LDA run on PdSe2 (palladium diselenide) in Pa-3, #205, vanadium substitutional on Pd, 1 out of 8 (remark: doubtful: it includes the strain energy of another functional's geometry) finished: substitutional energy = -1.11 eV
LDA run on SrMgPtGa2 in Imm2, (100) surface, 8.7 Å film finished: electron work function = 3.79 eV
r2SCAN+rVV10 run on MgLaPd2Ga in I-4m2, #119 finished: near-Fermi-level density of states (DOS, window half-width ≈ 0.4 eV) = 0.552 states/eV per atom
r2SCAN+SOC run on GeO (germanium monoxide), 2D slab finished: ionisation energy = 6.06 eV
r2SCAN+D3(BJ) run on Hf4S2Se5Te in Pm, #6, point defect O_Se (site 5 of 5), 1 out of 10 finished: lattice parameter along the a axis = 6.423 Å, b-axis length = 3.720 Å, unit cell dimension c = 12.57 Å, avg. dopant–NN distance (3 neighbors) = 2.105 Å, ΔV_atom/V_atom = -2.022 %
MACE-MPA-0 (machine-learned potential) run on TaPt5 in Cmmm, #65, (010) surface plane, film 5.9 angstroms in thickness finished: surface energy per unit area = 1.48 J/m^2
PBEsol run on MnFeAl2 in Fm-3m, #225, (110) surface plane, film 8.2 angstroms in thickness finished: total magnetic moment per atom = 0.94 Bohr magnetons per atom
PBEsol run on Rh4Pt in I4/m, #87, (110) surface plane, film 8.5 angstroms in thickness finished: near-Fermi-level density of states (DOS, window half-width ≈ 0.2 eV) = 1.630 states/eV per atom
HSE06 run on Fe2Pd3Au in P4/mmm, #123, (110) surface plane, film 3.9 angstroms in thickness finished: electron work function = 4.77 eV
r2SCAN run on Nb2PtAl3 in R-3m, #166 finished: atomic volume = 15.7 Å³ per atom
r2SCAN run on chalcopyrite copper gallium sulfide, point defect Ge_Ga, 1 out of 8 finished: calculated E_gap (HOMO-LUMO) = 0.000 eV
PET-MAD-S 1.6 (machine-learned potential) run on Mg4ZrNb3N8 in R-3m, #166, neutral point defect V_N (next to 3 Mg and 3 Nb), 32-atom supercell, elemental reference states finished: formation enthalpy = 3.24 eV
HSE06 run on Ru3Ir8 in C2/m finished: near-Fermi-level density of states (DOS, window half-width ≈ 0.4 eV) = 0.721 states/eV per atom
r2SCAN run on B₂Mn₂Y in I4/mmm, neutral Y-on-Mn antisite, supercell size: 25 atoms finished: average outward displacement of the defect's nearest neighbors = 0.327 Å, largest host-atom relaxation distance = 0.332 Å
HSE06 run on ordered Cd0.25Zn0.75S in P-4m2, #115 finished: calculated widest gap in the density of states around E_F = 2.881 eV, calculated E_gap (HOMO-LUMO) = 2.881 eV [measured: Cd0.25Zn0.75S (alloy, P63mc): band gap 3.2 eV (film, optical absorption)]
rev-vdW-DF2 run on GeSb2S4 in R3m, neutral H interstitial, 28-atom cell finished: largest host-atom relaxation distance = 0.304 Å
PET-MAD-S 1.6 (machine-learned potential) run on Sn2Pt3S3Se7 in P3m1, #156, neutral point defect V_Se (site 4 of 7), 45-atom supercell, elemental reference states (remark: doubtful: it includes the strain energy of another functional's geometry) finished: formation enthalpy = 2.06 eV
PBEsol run on AgNiSO4F in P-1, #2, neutral point defect V_F, 32-site supercell (remark: doubtful: two programs disagree under PBEsol) finished: net spin magnetisation per cell = 0.203 Bohr magnetons
r2SCAN+D3(BJ) run on WMoS3Se in P-3m1, Br substituting for S (site 2 of 3), 1 in 18 finished: lattice parameter along the a axis = 3.202 Å, unit cell dimension c = 25.25 Å, avg. dopant–NN distance (3 neighbors) = 2.631 Å, ΔV_atom/V_atom = 0.799 %
HSE06 run on Nb2Co in I4/mcm, #140, (101) surface plane, film 9.6 angstroms in thickness finished: near-Fermi-level density of states (DOS, window half-width ≈ 0.2 eV) = 0.741 states/eV per atom
PBEsol run on BaHfAs2 in R-3m, #166, (11-20) surface plane, film 10.0 angstroms in thickness finished: calculated bandgap energy = 0.00 eV
vdW-DF3-opt1 run on CaLaZnIn in F-43m, #216, (110) surface plane, film 8.0 angstroms in thickness (remark: doubtful: it includes the strain energy of another functional's geometry) finished: surface energy per unit area = 0.87 J/m^2
optB88-vdW run on CaCu2Sb2O4Se2 in C2/m, #12 finished: near-Fermi-level density of states (DOS, window half-width ≈ 0.4 eV) = 0.370 states/eV per atom
r2SCAN run on GaAlAsSb in P-4m2, #115 finished: lattice parameter along the a axis = 4.191 Å, unit cell dimension c = 11.79 Å
rSCAN run on AgCuIn2Te4 in I-42m (remark: doubtful: it includes the strain energy of another functional's geometry) finished: formation energy from the elements = -0.36 eV atom⁻¹
HISS run on HfTiBi in Pnma, #62, neutral point defect Bi_Hf, 24-site supercell finished: near-Fermi-level density of states (DOS, window half-width ≈ 0.4 eV) = 0.460 states/eV per atom
r2SCAN+rVV10 run on CoNiCu2 in P-6m2, Zn substituting for Cu (next to 6 Cu and 6 Ni), 25% Zn finished: near-Fermi-level density of states (DOS, window half-width ≈ 0.4 eV) = 0.631 states/eV per atom, spin polarisation near the Fermi level = -37.75 %, net spin magnetisation per cell = 4.293 Bohr magnetons, highest spin magnetic moment among all atomic sites = 1.956 Bohr magnetons
r2SCAN run on SrRhCoO6 in P312, #149, neutral point defect V_O, 27-atom supercell, elemental reference states finished: formation enthalpy = 1.38 eV
LDA run on Zr3SnN in Cmcm, #63, (100) surface plane, film 5.1 angstroms in thickness finished: near-Fermi-level density of states (DOS, window half-width ≈ 0.2 eV) = 0.847 states/eV per atom
mBEEF run on BaPdN in P4_2/mmc, #131, neutral point defect H_i, 24-atom supercell, elemental reference states (remark: doubtful: it includes the strain energy of another functional's geometry) finished: formation enthalpy = 0.38 eV
r2SCAN run on MgCoZn12 in C2/m, neutral Zn vacancy (site 2 of 4), 28-atom cell, from the pure elements finished: formation enthalpy = 0.40 eV
PBEsol run on TaNiCuZn in F-43m, #216, point defect Au_Zn, 1 out of 8 finished: near-Fermi-level density of states (DOS, window half-width ≈ 0.4 eV) = 0.486 states/eV per atom